First-principles data

1. ZnTe [F-43m], (110) surface, 17.2 Å film: RPBE calculated E_gap 1.81 eV [measured: bulk ZnTe (F-43m): band gap = 2.26 eV (bulk)]
2. Ge2Sc2Se5 [No. 164], isolated sheet, 2-layer slab: rev-vdW-DF2 valence band maximum below the vacuum level 5.95 eV
3. Si3C [No. 115], neutral C-site vacancy, 32 atoms/cell: r²SCAN electronic density of states near the Fermi level (within about 0.4 eV) 0.177 states/eV per atom
4. B2 NiMn, (110) slab, film thickness 8.1 Å: revPBE (remark: doubtful: it includes the strain energy of another functional's geometry) surface energy per unit area 1.82 J m⁻²
5. Ti [P6/mmm], (0001) surface, 15.8 Å film: PBEsol surface energy per unit area 2.67 J m⁻² [measured: Ti (phase not stated): mean surface energy = 1.7 J/m² (high temperature, printed temperature unit doubtful)]
6. BiSbSTe2 [No. 160]: MACE-MPA-0+D3(BJ) (machine-learned potential) (remark: without LO-TO splitting) ω_max(Γ) 214 cm-1
7. rock-salt RbCl, (001) slab, film thickness 16.4 Å: PBEsol EA 1.26 eV [measured: RbCl (Fm-3m): electron affinity = 0.5 eV (film, photoelectric yield with synchrotron radiation)]
8. intermetallic Be12Ta [No. 12], neutral Ta on the Be site (14-fold site), 26 atoms/cell: PBE electronic density of states near the Fermi level (within about 0.4 eV) 0.192 states/eV per atom